DFT results

AuPt2 (Fd-3m); DFT-LDA; theoretical bandgap: 0.00 eV
BiTiBaNaO6 (F-43m); TASK; theoretical bandgap: 1.67 eV
Cd2SbCl (R3m), in the unit cell of Cd2AsCl; r²SCAN; theoretical bandgap: 0.00 eV
PtSn2S6 (C2/m), external pressure of 6 GPa; optB88-vdW; theoretical bandgap: 0.78 eV
beta-GaS (P6_3/mmc); DD-PBE0; theoretical bandgap: 2.67 eV [experimental value: band gap 2.5 eV]
TiSe (P63/mmc); PBEsol+DMFT; theoretical bandgap: 0.00 eV
HgBaAsF (P4/nmm), in the unit cell of BaCdAsF; HSEsol; theoretical bandgap: 0.20 eV
C3H12GaN (R3m); HSE06+D3; theoretical bandgap: 6.85 eV
PbCa2Cl6 (P-31m), +1.5% (0001) biaxial strain; HSE06+D3; theoretical bandgap: 5.05 eV
Al3Ga2Sc3P8 (Cmm2), (001) in-plane biaxial strain of +1.6%, no out-of-plane cell relaxation; TPSS; theoretical bandgap: 1.00 eV
AlCsTe2 (Immm), external pressure of 6 GPa; GGA-PBEsol; theoretical bandgap: 0.93 eV
Se (P4_2/mnm); HSE06+D3(BJ); theoretical bandgap: 0.00 eV [experimental value: Se (grey (trigonal), P3121): band gap 1.8 eV]
NiFr2F6 (Fm-3m), +0.75% (001) biaxial strain; DSH; theoretical bandgap: 8.14 eV
C12H10S2 (P2_1/c); DFT-LDA; theoretical bandgap: 1.95 eV
HfSiO4 (F-43m), uniaxial [110] strain of +2.4%; DD-RSH-CAM; theoretical bandgap: 9.47 eV [experimental value: unstrained HfSiO4 (amorphous): band gap 6.0 eV]
F (Fmmm); HSE06+D3; theoretical bandgap: 6.02 eV
ordered Sr0.5Ca0.5O (R-3m), -2% (0001) biaxial strain; r²SCANh; theoretical bandgap: 4.67 eV
C3H5N9 (P-1), (001) in-plane biaxial strain of +2%, no out-of-plane cell relaxation; HSE06+D3; theoretical bandgap: 4.71 eV
CuC2N3 (Cmcm); rVV10; theoretical bandgap: 2.05 eV
Ti2Al2O7 (C2/c), uniaxial [001] strain of +2.25%; HSE; theoretical bandgap: 5.52 eV
CuO2F (C2221); SG4; theoretical bandgap: 0.00 eV
Sn3BaS4 (Cmmm); GGA-PBEsol; theoretical bandgap: 0.00 eV
ordered Ga0.4Al0.6P (R3m); r²SCAN; theoretical bandgap: 1.87 eV
Ni2AuCuCo (P4mm), +0.8% (001) biaxial strain; HISS; theoretical bandgap: 0.00 eV
Sc5BiSe4 (Immm), +1% biaxial strain in the (001) plane; HSE; theoretical bandgap: 0.00 eV
Ni4FeV (Cmmm), in the unit cell of VFePd4; r²SCAN; theoretical bandgap: 0.00 eV
Zr4C2PO (R-3m); DFT-LDA; theoretical bandgap: 0.00 eV
K3AsP2 (C2/c), -0.8% uniaxial strain along [100]; HSE; theoretical bandgap: 1.09 eV
Al5Ga3Sb4As4 (Cm); DFT-LDA; theoretical bandgap: 0.15 eV
Nb2FeS6 (Cm); DFT-LDA; theoretical bandgap: 1.10 eV
InCuTe2 (I-42d), -2% (001) biaxial strain; HSE; theoretical bandgap: 1.01 eV [experimental value: unstrained InCuTe2 (I-42d): band gap 0.95 eV]
Cs3Hg3P2 (R-3m); HSE; theoretical bandgap: 0.00 eV